Calculated properties

We ran learned potential, on a structure that it relaxed and DFT didn't on Rb3B4C32(010) surface (P2/m) and found that its machine-learning force field (MLFF) adsorption energy ΔE_ads of O at a geometry relaxed only with the MLFF is 2.26 eV. When Ga4Rh8Sc3Ca (Pm-3m) is calculated with r²SCAN, the computed E_g is 0.00 eV. We ran r²SCAN+rVV10 on ordered Ga0.5Al1.5Te3 (P1) and found that its K_0 is 30 GPa. When ScZr19Sb12N3Br (P312) is calculated with r²SCAN, the volume is 20.6 Å^3/atom. When Ta5Ba2O9 (P4/mmm) is calculated with r²SCAN, the calculated density is 10.35 g/cm3, the cohesive energy E_c is 7.17 eV per atom and the total density of states (TDOS) at E_F is 0.127 per eV per atom. We ran r²SCAN+rVV10 on In2MgTe3 (R3m) and found that its net spin moment is 0.00 μ_B/atom. When T′-phase lanthanum cuprate is calculated with r²SCAN+U+rVV10, the net spin moment is 0.00 μ_B/atom. When ZrTe2O8 (P2/c) is calculated with r²SCAN, the shear modulus G is 53 GPa and the Young's modulus E is 134 GPa. We ran r²SCAN on ZnTlCsB2O5 (P21/c) and found that its K_0 is 26 GPa. When Ca7Co8N8 (P-4m2) is calculated with r²SCAN, the calculated density is 4.07 g/cm3, the energy relative to competing phases is 97 meV/atom, the cohesive energy E_c is 4.50 eV per atom and the total density of states (TDOS) at E_F is 0.22 per eV per atom. We ran PET-OMat corrected by r²SCAN+U, by classical dynamics on BaCuO2 (barium cuprate) (P42/mmc) (element: O, temperature: 1200, vacancies: 2) and found that its base-10 logarithm of the oxygen tracer diffusivity D* (or its upper bound) at 1200 K and 2% vacancies on the O sublattice, by MD using a DFT-corrected machine-learning potential is -6.49 cm²/s, its log O-ion conductivity (or upper bound) at 1200 K with 2% O vacancies is -0.95 log₁₀ of S/cm and its E_a for O diffusion (2% O-site vacancies, DFT-corrected MLIP-MD) is 1.45 eV. In experiments on MgAl2O4 (Fd-3m), the volume is 9.42 Å³/atom (diffraction). When calcium ferrite-type magnesium aluminate is calculated with r²SCAN, the volume is 8.6 Å^3/atom.